Computed values

Experimentally, CsGaSe3 (P21/c) has a band gap of 2.17 eV (monoclinic, one-dimensional chains with diselenide units, powder, UV/vis diffuse reflectance). At the HSE06 hybrid DFT level, monoclinic cesium gallium selenide CsGaSe3 in P21/c shows a calculated band gap of 2.73 eV.

At the G0W0 with spin-orbit coupling level, tetragonal calcium tin selenide Ca3SnSe4 in P4/mmm shows a calculated band gap of 0.86 eV.

At the HSE06 hybrid DFT level, triclinic lithium chromium niobium oxide Li24CrNb7O28 in P1 shows a calculated band gap of 1.41 eV.

At the HSE06 hybrid DFT level, monoclinic praseodymium gadolinium molybdenum oxide PrGd7Mo12O48 in Cm (remark: 4f levels left out) shows a calculated band gap of 5.07 eV.

According to DD-r²SCANH with spin-orbit coupling, Rb4SBr2 in I41/amd has a calculated band gap of 4.48 eV.

At the r2SCAN meta-GGA level, monoclinic Ag5Au2 intermetallic in C2/c shows a calculated band gap of 0.00 eV.

Experimentally, BiNbO4 (Pnna) has a band gap of 3.08 eV (powder, diffuse reflectance). According to HSE06 hybrid DFT, bismutocolumbite (BiNbO4) has a calculated band gap of 4.34 eV.

At the r²SCAN+rVV10 level, monoclinic ordered ZnSn0.5Ge0.5N2 in Pc shows a calculated band gap of 1.26 eV.

According to r²SCAN+rVV10, orthorhombic magnesium tantalum nitride MgTa2N4 in Cmcm has a calculated band gap of 0.74 eV.

Experimentally, HfSiO4 (amorphous) has a band gap of 6.0 eV. At the DD-RSH-CAM with spin-orbit coupling level, tetragonal HfSiO4 in I41/amd shows a calculated band gap of 8.98 eV.

According to HSE06 hybrid DFT, Pb3Te4 in R-3m has a calculated band gap of 0.00 eV.

At the HSE06 hybrid DFT level, orthorhombic barium lanthanum selenide Ba2La2Se5 in Pnma shows a calculated band gap of 2.19 eV.

According to HSE06 hybrid DFT, monoclinic barium antimonide Ba2Sb3 in P21/c has a calculated band gap of 0.70 eV.

At the r2SCAN meta-GGA level, tetragonal Pt8Al intermetallic in I4/mmm shows a calculated band gap of 0.00 eV.

According to HSE06 hybrid DFT, monoclinic calcium yttrium bismuth selenide CaYBiSe4 in P2/m has a calculated band gap of 1.68 eV.

At the r2SCAN meta-GGA level, orthorhombic barium phosphide Ba3P4 in Fdd2 shows a calculated band gap of 0.69 eV.

According to r2SCAN meta-GGA, orthorhombic ScW15Rh48 intermetallic in Fmm2 has a calculated band gap of 0.00 eV.

At the HSE06 hybrid DFT level, tetragonal barium lanthanum scandium oxide BaLa2Sc2O7 in I4/mmm shows a calculated band gap of 4.91 eV.

At the r2SCAN meta-GGA level, monoclinic yttrium titanium nitride YTi5N4 in C2/m shows a calculated band gap of 0.00 eV.

At the r²SCANh level, triclinic Sc3InNb4(PO4)8(SO4)4 in P1 shows a calculated band gap of 3.96 eV.

At the HSE06 hybrid DFT level, triclinic Ag18ZnN6Se5O18 in P1 shows a calculated band gap of 0.44 eV.

According to r2SCAN meta-GGA, tetragonal strontium tin chloride Sr3SnCl8 in I4/mmm has a calculated band gap of 4.11 eV.

At the r2SCAN meta-GGA level, monoclinic lanthanum telluride LaTe2 in C2/m shows a calculated band gap of 1.38 eV.

According to HSE06 hybrid DFT, LiBa4CuO4(CO3)2 in I-42m has a calculated band gap of 2.75 eV.